DFT results

* BaSrAuSi3 (barium strontium gold silicide) (Fmmm), (111)-oriented surface: r²SCAN surface energy γ 0.72 J/m²
* Zr4Zn2O (C2/m): r²SCAN volume 17.6 Å³/atom
* O4PSb (P2_1/m): r2SCAN+rVV10 bulk modulus B0 46 GPa [experimental value: bulk modulus = 36 GPa (monoclinic layered, 300 K, high-pressure powder XRD)]
* gamma-Fe2O4Si (Fd-3m): HSE06, on the structure from r2SCAN+U ion-clamped dielectric constant 3.86 [experimental value: Fe2O4Si (Pnma): electronic permittivity = 3.55 (along c, 295 K, oscillator fit to polarized infrared reflectance)]